DFT results

crystal, symmetry, case, method, remark, result, lab value
CaHfO₈V₂, No. 119, "Vac(V)× (site 1 of 2), cell size N_atoms = 36", r2SCAN, doubtful: two programs disagree under PBEsol, maximum local spin moment 0.796 Bohr magnetons, -
ScSbSeTe2, -, "As substituting for Se in a sheet, 1 in 4", r2SCAN, -, lattice parameter a 4.063 Å; cell parameter along the b axis 7.336 Å; height difference Δz between the highest and lowest atoms 6.881 Å; mean dopant-site bond length (CN = 3) 2.765 Å; relative change in area per atom -1.530 %, -
Ca2Hf3O8, C2/m, "(100) surface, 10.5 Å film", HSEsol, -, calculated band gap 4.57 eV, -
ordered PbSe₀.₅Te₀.₅(110), No. 10, film thickness 7.7 Å, HSE12, -, calculated band gap 1.53 eV, "bulk PbSe0.5Te0.5 (alloy, Fm-3m): band gap 0.3 eV (300 K, optical gap)"
ordered Ba₀.₅Sr₀.₅SnSe₂, No. 10, "Ag(Sn) (site 1 of 2), 1 out of 8", r2SCAN, doubtful: it includes the strain energy of another functional's geometry, substitution energy 1.01 eV, -
CaO₄Y, No. 8, "P(O) (site 2 of 4), 25% P-doped", HSE06, -, electronic DOS in a window of about ±0.4 eV centered on the Fermi energy 0.115 states/eV per atom, -
HfZr3S6, C2/m, "C substituting for S (site 2 of 2), 1 in 18", HSE06, "doubtful: the cells may differ in a second way, such as a distortion that only some of them made, so their differences needn't come from the stated change", electronic DOS in a window of about ±0.4 eV centered on the Fermi energy 0.225 states/eV per atom, -
BaSiSr(110), No. 216, film thickness 10.9 Å, MS-B86bl, -, electron affinity 2.04 eV, -
S₅Se₅Sn₄Ti, -, "V(Se)× (site 1 of 5) in a sheet, cell size N_atoms = 30", r2SCAN, -, IP 5.75 eV, -
SbTe₅, No. 10, "Sn(Sb), 1 out of 4", r2SCAN, -, electronic DOS in a window of about ±0.4 eV centered on the Fermi energy 0.410 states/eV per atom, -
AgHgIS, No. 51, -, HSE06, -, mean atomic volume 30.5 Å³ per atom, volume 29.06 Å³/atom (diffraction)
AuCl₃Fr₄, No. 65, "V(Cl)× (site 2 of 2), cell size N_atoms = 32", r2SCAN, -, mean outward relaxation of the nearest neighbours around the defect 0.078 Å; maximum atomic displacement in the host lattice 0.083 Å, -
AlF₆Ir, No. 148, -, PBEsol, doubtful, hole effective mass m_h* harmonically averaged over directions 9.202 m0, -
Al₅Ru₆Ti(010), No. 65, film thickness 19.0 Å, HISS, -, calculated band gap 0.00 eV, -
La₆S₂SbTe₃, No. 12, "Se(S), 1 out of 6", BEEF-vdW, doubtful: it includes the strain energy of another functional's geometry, substitution energy 0.37 eV, -
BrMgSbSe₂(010), No. 12, film thickness 7.9 Å, HSE06, -, specific surface energy 0.32 J/m^2, -